Simulation summary

- orthorhombic PtSnO4 (Cmmm, orthorhombic): MS0 (remark: doubtful: the gap is so narrow that the bands may be crossed or inverted) calculated band-gap energy 0.1 eV
- LaSnSbO6 (P312), (11-20) surface, 5.3 Å film: DFT (r2SCAN) electron affinity 4.4 eV
- monoclinic MoTiSe4 (Cm, monoclinic): r²SCAN+D3(BJ) density of states within about 0.2 eV of the Fermi energy 0.545 states/eV per atom
- Be2ZnHgS4 (Pm): PET-OMat-S (machine-learned potential) average volume per atom 18 Å³/atom
- monoclinic ordered In0.6Ga0.4P0.8Sb0.2(010) surface (Cm, monoclinic), 6.2 Å film: HISS E_vac − E_VBM 5.8 eV
- D022 NbAl3 (I4/mmm), Sn substituting for Al (site 1 of 2), 1 in 27: DFT (r2SCAN) density of states within about 0.4 eV of the Fermi energy 0.152 states/eV per atom
- monoclinic Co2Sr6C6P5N (Pm, monoclinic): DFT (r2SCAN) ΔE_mix vs. P63/m Sr3CoC3N3 and P63/m Sr3CoC3P3 8.500 meV atom⁻¹
- NbO2 (P-1): DFT-PBEsol average volume per atom 13 Å³/atom [measured: NbO2 (I41/a): volume 11.72 Å³/atom (diffraction)]